Computed values

PBE+D3(BJ) run on monoclinic WMoS2Se2 [No. 8], 2D slab, 2-layer stack finished: theoretical bandgap = 1.1 eV; vs experiment: WMoS2Se2 (alloy, P63/mmc): optical gap = 1.74 eV (nanostructure, UV-Vis absorbance)
r2SCAN+D3(BJ)-ATM+SOC run on hexagonal WSiC2 [No. 186], Ga-on-Si substitution, 1 out of 8 finished: average DOS within approximately ±0.4 eV of the Fermi level = 0.348 states/eV per atom
optB88-vdW run on (11-20)-oriented trigonal GaAlP2 surface [No. 156], 3.8 Å thick film (remark: doubtful: it includes the strain energy of another functional's geometry) finished: γ_surf = 0.8 J/m^2
DFT (PBEsol) run on monoclinic Ta3Ti2C5 [No. 12], neutral Ta vacancy (site 1 of 2), 30-atom supercell, elemental reference states finished: ΔE_f = 6.2 eV